How well do first-principles methods describe 2-MnP4 (P-1)?

Density. Calculations give 4.055 g/cm³ with DFT (PBE), 4.1 g/cm³ with DFT (r2SCAN), 4.166 g/cm³ with hybrid DFT (HSE06), 4.12 g/cm³ with r2SCAN+rVV10 and 4.191 g/cm³ with DFT (PBEsol). Experiment gives 4.065 g/cm³ (triclinic 2-layer (2L), 298 K, X-ray density).

Volume. Calculations give 14.25 Å³/atom with PBE0, 14.49 Å³/atom with MS2, 14.17 Å³/atom with DFT (PBEsol), 13.91 Å³/atom with DFT-LDA, 14.33 Å³/atom with MACE-MPA-0 (machine-learned potential), 14.49 Å³/atom with SevenNet-l3i5 (machine-learned potential), 16.14 Å³/atom with vdW-DF2, 14.72 Å³/atom with BEEF-vdW, 13.84 Å³/atom with revPBE+D3, 14.65 Å³/atom with DFT (PBE), 14.41 Å³/atom with r2SCAN+rVV10, 14.53 Å³/atom with PET-OMat-S (machine-learned potential), 14.36 Å³/atom with SCAN and 14.26 Å³/atom with hybrid DFT (HSE06). Measurements give 14.61 Å³/atom (diffraction).